Calculated properties

Task: estimate the rigid-ion Morse (force field) result for lithium niobate-type TiMgO3.
Answer: elastic constant C44 97.96 GPa, Poisson's ratio (Hill average) 0.274, longitudinal speed of sound in a polycrystal 9.266 km/s, transverse speed of sound in a polycrystal 5.170 km/s and elastic Debye temperature 788.1 K
When TiMgO3 (R-3) is measured, the Debye temperature is 687 K (from elastic constants, from the density and sound velocities measured by Liebermann). When TiMgO3 (ilmenite structure, R-3) is measured, the longitudinal speed of sound is 8.38 km/s (polycrystal) and the transverse speed of sound is 4.49 km/s (polycrystal).

Task: estimate the optB88-vdW result for Mn2SrBa2O8 (space group R-3m, rhombohedral).
Answer: largest spin moment on one atom 1.529 μB